{"compound": "magnesium titanium oxide MgTi2O4", "space_group": "I41/a, #88", "method": "r2SCAN+U", "m_net per magnetic atom (spins free to rotate) [μB]": 0.00}
{"compound": "Hf2N2O", "space_group": "Cmc21, #36", "method": "HSE06", "calculated band gap Eg [eV]": 4.52}
{"compound": "aluminum tantalum nitride AlTa3N6", "space_group": "I41/amd, #141", "method": "r²SCAN", "heat of formation [eV per atom]": -1.16}
{"compound": "Si2O3NH", "space_group": "I212121", "method": "r2SCAN+rVV10", "average volume per atom [Å^3/atom]": 14.5}
{"compound": "HfW2O6", "space_group": "Pbcn", "method": "r²SCAN", "average volume per atom [Å^3/atom]": 11.4}
{"compound": "LiN3Si2", "space_group": "Imm2, #44", "method": "HSE06", "calculated Eg (direct) [eV]": 4.16}
{"compound": "CuMg4Mo6N12", "space_group": "P312", "system": "(0001) surface", "method": "PBEsol", "E_vac − EF [eV]": 3.46}
{"compound": "beryllium manganese fluoride BeMnF6", "space_group": "P21/c, #14", "method": "r²SCAN", "heat of formation [eV per atom]": -2.92}
{"compound": "zinc rhodium oxide ZnRh2O5", "space_group": "P-1, #2", "method": "r²SCAN", "average volume per atom [Å^3/atom]": 11.5}
{"compound": "tungsten molybdenum nitride WMo2N6", "space_group": "P-62m, #189", "method": "HSE06", "calculated band gap Eg [eV]": 1.15}
{"compound": "IrSiO4", "space_group": "P21", "method": "r²SCAN", "calculated band gap Eg [eV]": 0.00}
{"compound": "calcium titanium oxide Ca3TiO5", "space_group": "Pnma, #62", "method": "r²SCAN", "density ρ [g/cm^3]": 3.39, "energy above the convex hull of competing phases [meV atom⁻¹]": 104, "E_coh per atom [eV per atom]": 6.04}
{"compound": "Cu5O4F", "space_group": "P-1", "method": "r²SCAN", "total magnetic moment per atom [μ_B/atom]": 0.00}
{"compound": "ordered PdSe0.5S0.5", "space_group": "P21/c, #14", "method": "r2SCAN+rVV10", "heat of formation [eV per atom]": -0.42}
{"compound": "tin niobium fluoride SnNbF6", "space_group": "P21/c, #14", "method": "r2SCAN+rVV10", "heat of formation [eV per atom]": -2.94}
{"compound": "copper(I) vanadate(213) surface", "space_group": "I-42m, #121", "method": "r²SCAN", "remark": "perhaps lowered by a distortion", "γ_surf [J/m^2]": 0.51}
{"compound": "barium strontium technetium oxide BaSr2Tc3O9", "space_group": "I4/mmm, #139", "method": "HSEsol", "heat of formation [eV per atom]": -2.35}
{"compound": "F15H2NORb4Ti2", "space_group": "P1, #1", "method": "r²SCAN", "E [GPa]": 23}
{"compound": "yttrium titanium oxide YTi3O6", "space_group": "Ia-3, #206", "method": "r2SCAN+U", "calculated Eg (direct) [eV]": 1.31}
{"compound": "V6Fe12Ga5Ge", "space_group": "Cmmm", "system": "(010) surface", "method": "r²SCAN", "γ_surf [J/m^2]": 2.17}
{"compound": "intermetallic ZrPt3", "space_group": "R-3m, #166", "method": "MS2", "average volume per atom [Å^3/atom]": 15.9, "lab value": "ZrPt3 (Pm-3m): volume 15.88 Å³/atom (diffraction)"}
{"compound": "Co13Ni10B6", "space_group": "Fm-3m", "system": "double counting: fixed, bands: pbesol, kelvin: 600", "method": "PBEsol+DMFT at 600 K with a fixed double counting, paramagnetic", "PM-state E_gap (DMFT) [eV]": 0.0, "ratio of the DMFT effective mass to the band mass": 1.87, "Sommerfeld coefficient γ per formula unit from DMFT [mJ/(mol K²)]": 160.9, "DMFT long-time local moment along one axis in the paramagnetic state, maximum over sites [μB]": 0.59, "largest instantaneous local magnetic moment along one axis from DMFT [μB]": 1.58}
{"compound": "ilmenite-type potassium metaantimonate", "method": "r²SCAN", "heat of formation [eV per atom]": -1.78}
{"compound": "spinel germanium(IV) nitride", "method": "r²SCAN", "density ρ [g/cm^3]": 6.56, "energy above the convex hull of competing phases [meV atom⁻¹]": 108, "E_coh per atom [eV per atom]": 4.46, "lab value": "density 6.57 g/cm³ (γ, spinel)"}
{"compound": "copper zinc oxide Cu2Zn3O4", "space_group": "Cc, #9", "method": "r²SCAN", "density ρ [g/cm^3]": 6.04, "energy above the convex hull of competing phases [meV atom⁻¹]": 54, "E_coh per atom [eV per atom]": 3.83, "density of states at the Fermi level [per eV per atom]": 0.01}
{"compound": "gold ruthenium oxide AuRuO2", "space_group": "C2/m, #12", "method": "r²SCAN", "total magnetic moment per atom [μ_B/atom]": 0.01}
{"compound": "Mg2NbN3", "space_group": "Cmme", "method": "DD-r2SCANH with spin-orbit coupling", "calculated band gap Eg [eV]": 3.01}
{"compound": "GeSe6Y2Zr", "space_group": "C2/m, #12", "method": "r2SCAN+rVV10", "density ρ [g/cm^3]": 5.13, "energy above the convex hull of competing phases [meV atom⁻¹]": 75, "E_coh per atom [eV per atom]": 5.03}
{"compound": "BeGaP3Si", "space_group": "C2, #5", "method": "r2SCAN+rVV10", "heat of formation [eV per atom]": -0.46}
{"compound": "CdI2O2Sr2", "space_group": "P21/c, #14", "method": "the RPA on the volume (on r2SCAN's orbitals)", "RPA atomic volume [Å^3/atom]": 25.13}
{"compound": "magnesium nickel ruthenium oxide MgNiRuO4", "space_group": "Imma, #74", "method": "r2SCAN+U", "heat of formation [eV per atom]": -1.73}
{"compound": "RuSTe", "space_group": "P213, #198", "method": "r2SCAN+rVV10", "heat of formation [eV per atom]": -0.51}